Computed values

formula; space group; system; method; remark; result; measured
GaAl3Sb4; Amm2; -; DFT-r2SCAN; -; E_f -0.25 eV per atom; -
HfZr3Ge2Si6; C2; -; PET-OMat-S (machine-learned potential); -; E_f -0.52 eV per atom; -
TaWSSe3; P3m1; neutral S interstitial, 24-atom cell; DFT-PBE; doubtful: the average over energy may be far from the value at the Fermi level itself, and can even change the other way; D(E) averaged from about 0.4 eV below to about 0.4 eV above E_F 0.297 states/eV per atom; -
HgZnS2; R3m; neutral Hg vacancy (site 1 of 2), 32-atom cell; DFT-PBE; -; "average outward relaxation of the first-neighbor shell around the defect -0.221 angstrom; max. displacement of host atoms 0.249 angstrom"; -
TiO; -; thin (11-20)-oriented layer, around 8 Å in thickness; DFT-PBE; -; work function φ 3.70 eV; -
beta-Si3N4; -; -; PET-OMat-S (machine-learned potential); -; cell volume per atom 10.6 Å³ per atom; volume = 10.39 Å³/atom (150 K, diffraction)
Nb2AsP; Imm2; -; DFT-PBEsol; -; "unit-cell edge length a 3.356 angstrom; length of lattice vector b 3.404 angstrom; c-axis length 11.45 angstrom; D_calc 7.404 g/cc; mean distance to the closest neighbouring atom 2.542 angstrom; minimum atomic pair distance r_min 2.515 angstrom"; -
Ti2NbN3; P-3m1; -; DFT-PBEsol; without LO-TO splitting; highest Γ-point phonon frequency 599 cm⁻¹; -
InGa3As4; Amm2; neutral gallium vacancy (site 2 of 2), 32 atoms per supercell; DFT-PBE; -; calculated energy of the lowest unoccupied state relative to the highest occupied state 0.000 eV; -
YNiSi3; Cmmm; -; DFT-r2SCAN; -; D(E) averaged from about 0.2 eV below to about 0.2 eV above E_F 0.247 states/eV per atom; -
VCoSi; F-43m; neutral silicon on the vanadium site, 24-atom supercell, elemental reference states; DFT-r2SCAN; doubtful: it includes the strain energy of another functional's geometry; E_form 1.19 eV; -
InBP2 (11-20) surface; R3m; thickness t = 3.6 Å; DFT-PBE; -; calculated direct gap E_g,dir 1.235 eV; -
Ru3Ir; Pm-3m; -; PET-OMAD-S (machine-learned potential); -; cell volume per atom 13.5 Å³ per atom; -
GeSiO4 (010) surface; Pc; thickness t = 14.1 Å; DFT-PBEsol; -; EA 5.05 eV; -
alpha-PbO2-type GeO2; -; -; DFT-PBEsol; -; calculated direct gap E_g,dir 1.408 eV; GeO2 (rutile, P42/mnm): band gap = 4.68 eV
CeCuSb2 (100) surface; P4/nmm; thickness t = 4.3 Å; DFT-PBEsol; -; work function φ 3.88 eV; -
K2TiF6; P-3m1; Ba substituting for K, 1 in 6; DFT-PBE; -; "doped-site bond distance d_avg, averaged over the 12 nearest neighbours 2.884 angstrom; relative variation of the volume per atom -0.844 %"; -
Zr2GeSi3 (001) surface; C2/m; thickness t = 7.4 Å; DFT-PBE; -; surface energy 1.32 J/m²; -
SiO2; P1; -; DFT-PBEsol; -; E_f -2.82 eV per atom; SiO2 (α-quartz, P3121): formation enthalpy = -911 kJ/mol (298 K)
K5CuSb2; R-3m; tin on the antimony site, biaxially strained by +1.2% in the ordered crystal's own (0001) plane, 1 out of 8; DFT-PBEsol; -; substitution energy E_sub 1.40 eV; -
HfTiAg; I4mm; -; DFT-PBEsol; -; "D(E) averaged from about 0.2 eV below to about 0.2 eV above E_F 0.504 states/eV per atom; average electron speed at the Fermi level 4.028 10⁵ m/s; G_VRH 52.52 GPa; Young's modulus E in the Hill approximation 138.2 GPa; elastic constant C11 198.1 GPa; elastic constant C12 67.58 GPa"; -
CsKCd2Cl6; Fm-3m; -; DFT-PBEsol; -; bulk modulus 36 GPa; -
InGaSe2; P63mc; -; optB88-vdW; doubtful: it includes the strain energy of another functional's geometry; E_f -0.51 eV per atom; -
Al2PAs; P3m1; neutral As vacancy, 36-atom cell; DFT-r2SCAN; -; "net spin magnetization integrated over the cell 1 Bohr magnetons; largest atomic spin magnetic moment 0.061 Bohr magnetons"; -
HfSSe; -; sheet; DFT-PBE; -; "unit-cell edge length a 3.709 angstrom; mean distance to the closest neighbouring atom 2.600 angstrom; vertical height h between the lowest and highest atoms 3.023 angstrom; average distance between Se and its 3 nearest neighbours 2.690 angstrom"; -
GeZrO4 (100) surface; Cmmm; thickness t = 6.6 Å; HSE06@PBE; -; EA 5.95 eV; -
MgB2Si2; Pnnm; nitrogen on the silicon site, 25% N substitution; DFT-PBEsol; -; D(E) averaged from about 0.4 eV below to about 0.4 eV above E_F 0.302 states/eV per atom; -
L10 NiFe (110) surface; -; thickness t = 3.6 Å; vdW-DF2; -; "D(E) averaged from about 0.2 eV below to about 0.2 eV above E_F 1.028 states/eV per atom; spin polarisation in the vicinity of the Fermi level -67.63 %; largest atomic spin magnetic moment 2.990 Bohr magnetons"; -
MgCd2Se3; P6_3mc; -; HSE06@PBE; -; calculated direct gap E_g,dir 1.791 eV; -
Ga2Al3P4As; Cm; neutral Ga vacancy (next to 3 As and 1 P), 30-atom cell; DFT-r2SCAN; -; "calculated widest band gap in the vicinity of the Fermi level 0.817 eV; calculated energy of the lowest unoccupied state relative to the highest occupied state 0.000 eV"; -
Na2H6SnO6; R-3; sheet, 1 layer; PBE0@PBE; -; calculated direct gap E_g,dir 6.406 eV; -
HfGeO4 (100) surface; I-4m2; thickness t = 3.8 Å; DFT-PBE; -; EA 4.44 eV; -